Simulation summary

Experimentally, Sn3N4 (γ, spinel, Fd-3m) has a band gap of 1.55 eV. β-Sn3N4 in P63/m was studied in HSE06@PBE, where its calculated maximum bandgap in the neighbourhood of the Fermi energy equals 1.315 eV and its calculated electronic gap between occupied and empty levels equals 1.315 eV.
As measured, MgAl2S4 (Pnma) has a band gap of 4.33 eV (single crystal, 13 K, optical absorption). Within optB88-vdW, MgAl2S4 (magnesium thioaluminate) in Pnma, no. 62 is found to have a calculated maximum bandgap in the neighbourhood of the Fermi energy of 3.077 eV and a calculated electronic gap between occupied and empty levels of 3.077 eV.